Simulation summary

As measured, unstrained RhLaGe3 (body-centred tetragonal, non-centrosymmetric, I4mm) has a highest zone-centre phonon of 267.1 cm⁻¹ (single crystal, 10 K, Raman scattering).
Q: What does r²SCAN give for RhLaGe3 (space group I4mm) (on the lattice of LaCoGe3) (remark: without LO-TO splitting)?
A: The maximum zone-center phonon frequency (no LO-TO splitting) is 284 cm^-1.

Q: What does HSE06 give for BaSe3 (space group Pc) (remark: doubtful: it relaxed to a cell whose proportions differ from the given one's by over 8%)?
A: The formation energy from the elements is -1.2 eV atom⁻¹.